First-principles data

DFT-r2SCAN predicts that Hf₈FeCoZn₂ (#139) has a ΔHf of -0.17 eV per atom.

DFT-r2SCAN gives ordered Sr₀.₅Ca₀.₅Ni₄Sn₂ (#97) a ΔHf of -0.31 eV per atom.

DFT-r2SCAN gives PbFCl-type yttrium fluorosulfide a bulk elastic modulus of 114 GPa.

DFT-PBEsol predicts that simple hexagonal silicon (relaxed from Cmcm) has a real part of the complex refractive index at 193 nm of 0.403 and an optical constant k at λ = 193 nm of 2.791. As measured, Si (Fd-3m) has a refractive index of 3.42 (at 4000 nm).

PET-MAD-S 1.6+D3(BJ) (machine-learned potential) predicts that monoclinic yttria (+4.5% equibiaxial strain in (010)) has a cell volume per atom of 14.5 A^3/atom. As measured, unstrained Y2O3 (Ia-3) has a volume of 14.87 Å³/atom (diffraction).

MACE-MPA-0+D3(BJ) (machine-learned potential) gives C₁₈H₁₀Cl₂O₂Se₂ (#2) a cell volume per atom of 12.0 A^3/atom.

DFT-PBEsol predicts that Ga₆PSb₅ (#47) has a lowest optical phonon frequency at Γ (imaginary shown as negative) of -45.91 cm⁻¹.

rev-vdW-DF2 predicts that Cd₂Al₂Se₃Te₂ (#164) (biaxially strained by +3% in the (0001) plane, cell otherwise fixed) has a calculated lowest direct bandgap of 0.908 eV.

DFT-HSE06 predicts that Cr₂NiAu (#123) has a calculated E_gap of 0.00 eV.

vdW-DF-cx gives tetradymite-type Bi₂Se₂Te (biaxially strained by +4.5% in the (112̄0) plane, cell otherwise fixed) a calculated lowest direct bandgap of 0.941 eV. In the lab, unstrained Bi2Se2Te (alloy, R-3m) shows a band gap of 0.25 eV (ARPES at 10-80 K).

DFT-r2SCAN predicts that Cd2Pb (Fm-3m) has a density of states N(E) averaged over approximately EF ± 0.2 eV of 0.293 states/eV per atom and an average vF of 10.05 10⁵ m/s.

DFT-r2SCAN predicts that Mn3Pt (P-4m2) (+1.6% uniaxial strain along [100]) has a calculated E_gap of 0.00 eV. In experiments on unstrained Mn3Pt (cubic L1_2, Pm-3m), the band gap is 0 eV (metallic, no gap).